Calculated properties

In the lab, unstrained Ta (Im-3m) shows a band gap of 0 eV (a metal, no gap). We ran PBEsol on bcc elemental tantalum (+1.5% biaxial strain in the (001) plane, other dimensions held) and found that its calculated VBM–CBM gap is 0.00 eV. When antifluorite dilithium selenide is calculated with PBEsol, the calculated VBM–CBM gap is 2.82 eV. When Li2CN2 (dilithium cyanamide) (space group I4/mmm) (+3% biaxial strain in the (001) plane, other dimensions held) is calculated with LDA, the calculated VBM–CBM gap is 3.35 eV. When LiI (P63mc) is measured, the optical gap is 6.12 eV (film, exciton spectrum). We ran SCAN on LiI (space group P63mc) (+4.5% shear strain between [11-20] and [0001]) and found that its calculated VBM–CBM gap is 5.02 eV. In the lab, PbSe (Fm-3m) shows a band gap of 0.26 eV (halite, 298 K). When clausthalite (lead monoselenide) is calculated with vdW-DF-cx, the calculated VBM–CBM gap is 0.35 eV. We ran r2SCAN+rVV10 on C2GeSi (space group P-6m2) (+1.5% shear strain between [11-20] and [0001]) and found that its calculated VBM–CBM gap is 1.72 eV. When unstrained BN (zincblende, F-43m) is measured, the band gap is 6.4 eV (300 K). We ran non-SCC DFTB (tight binding) on cubic boron nitride (+2% biaxial strain in the (111) plane, other dimensions held) and found that its calculated VBM–CBM gap is 8.38 eV. Measurements on unstrained TiAl (phase not stated) find a band gap of 0 eV (metallic, no gap). When γ-TiAl (space group P4/mmm) (-1.6% uniaxial strain along [110]) is calculated with LDA, the calculated VBM–CBM gap is 0.00 eV. In experiments on LaCl3 (P63/m), the optical gap is 6.53 eV (10 K, luminescence excitation spectrum). We ran HSEsol on LaCl3 (space group Fm-3m) and found that its calculated VBM–CBM gap is 3.72 eV. Measurements on Al0.5In0.5N (alloy, wurtzite, P63mc) find an optical gap of 2.56 eV (film, sputtered on sapphire, degenerate n-type 10^20-10^21 cm-3, Burstein-Moss shifted). When AlInN2 (space group Cm) is calculated with PBE, the calculated VBM–CBM gap is 1.14 eV. Measurements on Ga2Pt (CaF2 type, Fm-3m) at ambient pressure find a band gap of 0 eV (a metal, no gap). We ran r2SCAN on CaF2-type Ga2Pt (at 6 GPa) and found that its calculated VBM–CBM gap is 0.00 eV. When Co6NbTa (space group P-6m2) is calculated with PBE, the calculated VBM–CBM gap is 0.00 eV. Experiment gives unstrained MgO (Fm-3m) a band gap of 7.8 eV (direct). When MgO (magnesium monoxide) (space group Fm-3m) (+1.6% uniaxial strain along [001], other dimensions held) is calculated with HSE06@PBE, the calculated VBM–CBM gap is 6.32 eV. When AuCuSn2 (space group P-3m1) is calculated with r2SCAN, the calculated VBM–CBM gap is 0.00 eV. When AsCuMg (space group P4/nmm) is calculated with revTPSS, the calculated VBM–CBM gap is 0.00 eV. Experimentally, GeO2 (rutile, P42/mnm) has a band gap of 4.68 eV. When fluorite-type germanium(IV) oxide is calculated with PBE, the calculated VBM–CBM gap is 0.00 eV. As measured, In0.5Ga0.5N (alloy, wurtzite, P63mc) has a band gap of 1.75 eV (film, 295 K, optical absorption). When GaInN2 (space group P3m1) is calculated with GW (G0W0@PBE), the calculated VBM–CBM gap is 0.95 eV. When Ca3Cl3P (space group Pm-3m) (-1.5% biaxial strain in the (001) plane) is calculated with PBEsol, the calculated VBM–CBM gap is 1.56 eV. Experimentally, BeO (wurtzite, P63mc) has a band gap of 10.6 eV. We ran HSE06@PBE on BeO (space group Fm-3m) and found that its calculated VBM–CBM gap is 10.34 eV. Measurements on unstrained SnS2 (P-3m1) find a band gap of 2.31 eV. When 2H-stannic sulfide (+1.5% biaxial strain in the (0001) plane) is calculated with HSE06@PBE (remark: doubtful: the cell may not be fully relaxed), the calculated VBM–CBM gap is 1.88 eV. When GaN2Y (space group P3m1) (-2.25% biaxial strain in the (11-20) plane) is calculated with HSE06@PBE, the calculated VBM–CBM gap is 1.87 eV. In experiments on CsBr (Pm-3m) at ambient pressure, the band gap is 7.18 eV. We ran PBE0 on CsCl-type CsBr (space group Pm-3m) (at 8 GPa) and found that its calculated VBM–CBM gap is 6.04 eV. When AlGaIn2N4 (space group P-42m) is calculated with PBEsol, the calculated VBM–CBM gap is 0.77 eV. When Al3SbAs2 (space group I-4m2) is calculated with HSE06@PBE, the calculated VBM–CBM gap is 1.81 eV. When T2-MgAl2C2 (space group P-3m1) (-3% uniaxial strain along [11-20]) is calculated with HSE06@PBE, the calculated VBM–CBM gap is 2.41 eV. As measured, unstrained MoP (P-6m2) has a band gap of 0 eV (a metal, no gap). When MoP (molybdenum monophosphide) (space group I4_1md) (on the lattice of TaP) is calculated with PBE, the calculated VBM–CBM gap is 0.00 eV. Measurements on unstrained Au (Fm-3m) find a band gap of 0 eV (a metal, no gap). We ran PBEsol on fcc gold (+2% biaxial strain in the (001) plane, other dimensions held) and found that its calculated VBM–CBM gap is 0.00 eV. When Al4Cu (space group I4/mmm) is calculated with r2SCAN, the calculated VBM–CBM gap is 0.00 eV. We ran HSE06@PBE on Cd2HgS3 (space group P3m1) and found that its calculated VBM–CBM gap is 1.33 eV. When Al3CuNi (space group P3m1) is calculated with LDA (VWN), the calculated VBM–CBM gap is 0.00 eV. When Ga2AlP3 (space group P3m1) is calculated with HSE06, the calculated VBM–CBM gap is 2.27 eV. We ran r2SCAN on AlCu2Ru (space group Fm-3m) (on the lattice of ZrCu2Al) and found that its calculated VBM–CBM gap is 0.00 eV.